Crystal	Space group	System	measured	Theory	Remark	Heat of formation [eV per atom]
AlIn3N4	Pm-3m	-	-	PET-MAD-S 1.6 (machine-learned potential)	-	-0.15
triclinic ordered Ga2Al0.5In0.5ScO6	#1	-	-	SevenNet-0 (machine-learned potential)	-	-2.37
monoclinic ordered Hf0.5Ti0.5SnS4	#12	-	-	PET-OMat-S+D3(BJ) (machine-learned potential)	-	-0.98
tetragonal perovskite PbBaO3	-	-	-	SevenNet-l3i5 (machine-learned potential)	-	-1.70
tetragonal La-Pb-Sn compound La6PbSn	#123	-	-	PBE	-	-0.43
monoclinic Pd3TaTi2SiGe2	#6	-	-	SevenNet-0 (machine-learned potential)	-	-0.68
La2Ni2In	P4/mbm	-	-	LDA	doubtful: it includes the strain energy of another functional's geometry	-0.36
CoPd	R-3m	-	-	PET-OMat-S (machine-learned potential)	-	0.10
chalcopyrite CuGaSe2	I-42d	-	formation enthalpy -316.6 kJ/mol	PBE	doubtful: it includes the strain energy of another functional's geometry	-0.47
NiZnAl4	I422	-	-	r2SCAN	doubtful: it includes the strain energy of another functional's geometry	-0.21
trigonal Al2NP	#156	-	-	RPBE+D3	doubtful: it includes the strain energy of another functional's geometry	-0.68
Bi4Se3Te3	P2/m	-	-	LDA	-	-0.31
rhombohedral calcium titanium tin oxide Ca2TiSnO6	#146	-	-	PBEsol	-	-2.78
ilmenite-type TaLiO3	#148	-	TaLiO3 (rhombohedral, R3c): formation enthalpy -1416 kJ/mol, or -2.935 eV/atom (powder, 298 K, oxide melt solution calorimetry with thermochemical cycle)	PBEsol	doubtful: it includes the strain energy of another functional's geometry	-2.80
L12 Ag3Au	Pm-3m	-	-	r2SCAN	doubtful: it includes the strain energy of another functional's geometry	-0.06
HfSn3Se2S6	C2/m	-	-	PBEsol	doubtful: it includes the strain energy of another functional's geometry	-0.65
trigonal ordered Sc0.5Ga0.5N	#156	-	-	vdW-DF-C09	doubtful: it includes the strain energy of another functional's geometry	-1.36
monoclinic manganese vanadium silicide MnVSi2	#4	-	-	PET-OMat-S (machine-learned potential)	-	-0.44
trigonal ordered Ta0.5Nb1.5Mo	#164	-	-	LDA	doubtful: it includes the strain energy of another functional's geometry	-0.07
triclinic ordered Si0.5Ge1.5N2O	#1	-	-	RPBE	doubtful: it includes the strain energy of another functional's geometry	-0.57
In2Ga2AlAs5	R3m	-	-	LDA	doubtful: it includes the strain energy of another functional's geometry	-0.28
In2O3	C2/m	-	In2O3 (Ia-3): formation enthalpy -221.3 kcal/mol (298 K)	PBE	-	-1.50
tetradymite-type Sb2SeTe2	-	-	-	r2SCAN	doubtful: it includes the strain energy of another functional's geometry	-0.17
NaBiSeTe	R3m	-	-	SevenNet-0 (machine-learned potential)	-	-0.66
orthorhombic ordered Ta0.5Nb0.5WMo	#38	-	-	PBEsol	-	-0.08
monoclinic ordered Ta0.75Nb0.25N	#5	-	-	RPBE	-	-0.95
orthorhombic Fe-Co compound Fe2Co	#69	-	-	PET-OMat-S (machine-learned potential)	-	-0.01
tetragonal ordered Sr1.5Ca0.5PbTiO6	#81	-	-	PBE	doubtful: it includes the strain energy of another functional's geometry	-2.44
orthorhombic tantalum niobium silicide TaNb2Si6	#21	-	-	r²SCAN+rVV10	doubtful: it includes the strain energy of another functional's geometry	-0.53
trigonal cesium rubidium tin bromide Cs2RbSn3Br9	#164	-	-	SevenNet-0 (machine-learned potential)	-	-1.33
rhombohedral indium telluride In2Te3	#166	nanosheet, 1 monolayer	-	MACE-MPA-0 (machine-learned potential)	doubtful: it includes the strain energy of another functional's geometry	-0.27
Mo2Re2SeS7	-	sheet	-	PBEsol	-	-0.63